Simulation summary

ZnSnPSb(010) surface in Cc, monoclinic, 4.2 Å film
functional: r2SCAN meta-GGA
electron affinity: 4.28 eV

Li4ZnCdGe2S8 in Amm2, orthorhombic
functional: SCAN
remark: doubtful: it includes the strain energy of another functional's geometry
energy of mixing from Li2CdGeS4 and Li2ZnGeS4 in the I-42m structure: 5.581 meV/atom

Ba4TeI4(001) surface in C2/m, monoclinic, 10.3 Å film
functional: BEEF-vdW
calculated band gap: 0.00 eV

ZrNbSn2Se8 in Pm, monoclinic
functional: r²SCAN+D3(BJ)
mean distance from Se to its 3 nearest neighbours: 2.696 Å

CoNiZnGe(110) surface in F-43m, cubic, 6.0 Å film
functional: HSE12s
remark: doubtful: it includes the strain energy of another functional's geometry
surface energy: 1.15 J/m2

TiW5AlCu in Pmm2, orthorhombic
functional: HSE06 hybrid DFT
volume: 15.1 Å³/atom

HfZr3STe7 in P3m1, Ti substituting for Hf, 1 in 4
functional: SOGGA
density of states within about 0.4 eV of the Fermi level: 0.335 states/eV per atom

C15 TaCr2, Mg(Ta) center, 1 in 8
functional: r²SCAN+SOC
substitution energy: 1.43 eV

Sc3SeS2 in Immm, orthorhombic, neutral V(Sc) center (site 2 of 2), 30-atom cell
functional: r²SCAN+SOC
density of states within about 0.4 eV of the Fermi level: 0.467 states/eV per atom

Zr2InAl in I-4m2, (100) surface, 10.4 Å film
functional: DFT-LDA
work function: 4.08 eV

δ′-NbN in P63/mmc, W substituting for Nb, 1 in 18
functional: r²SCAN+rVV10
density of states within about 0.4 eV of the Fermi level: 0.154 states/eV per atom

NbMo4Cr in P4/mmm
functional: DFT (PBEsol)
remark: without LO-TO splitting
highest zone-center phonon frequency: 288 cm-1

FeNi4Al(100) surface in C2/m, monoclinic, 11.4 Å film
functional: DFT (PBEsol)
net magnetic moment: 0.62 μB/atom

Co4Cu in I4/m, (101) surface, 8.9 Å film
functional: GAM
work function: 3.95 eV

hexagonal Mn3Sn in P63/mmc, hexagonal, Ge(Sn) center, 1 in 6
functional: PBEsol+DMFT
largest lasting moment of a d shell in the paramagnet: 3.452 μB
largest instantaneous moment of a d shell: 3.621 μB

Sc2SiSe in R-3m, (11-20) surface, 3.8 Å film
functional: DFT-LDA
calculated smallest direct gap: 0.387 eV

TiCrN2 in P-3m1, trigonal, Mn(Cr) center (site 1 of 2), 1 in 12
functional: r2SCAN meta-GGA
remark: not the ground state
substitution energy: 0.58 eV

MgCd4O5 in I4/mmm, (110) surface, 9.3 Å film
functional: r²SCAN+D4
surface energy: 0.85 J/m2

Ca3Zn5Ru2O12 in R32
functional: SevenNet-l3i5 (machine-learned potential)
formation energy: -1.54 eV/atom

ordered AgCl0.5Br0.5(100) surface in Fmm2, orthorhombic, 16.8 Å film
functional: r2SCAN meta-GGA
ionization energy: 6.43 eV

Ti3Pt2NiSi3 in Imm2, orthorhombic
functional: DFT (PBEsol)
remark: doubtful
mean electron effective mass: 1.49 m_e

Sn5S6Se4 in Cm, Ga substituting for Sn (next to 6 S), 1 in 10
functional: HSE06+D3(BJ)
calculated widest gap near the Fermi level: 1.285 eV
calculated gap between filled and empty levels: 0.000 eV
experimental value: undoped SnS1.2Se0.8 (alloy, P-3m1): band gap = 1.71 eV (300 K, piezoreflectance)

YbAl2Ge2, (0001) film, about 14 Å thick, with Cd for the outermost Al
functional: r2SCAN meta-GGA
remark: doubtful
density of states within about 0.2 eV of the Fermi level: 0.354 states/eV per atom

Ca2Ir4ZnGa3 in P-4m2, tetragonal, neutral Ir(Zn) center, 40-atom cell, from the pure elements
functional: r²SCAN+D3(BJ)
formation energy: 1.28 eV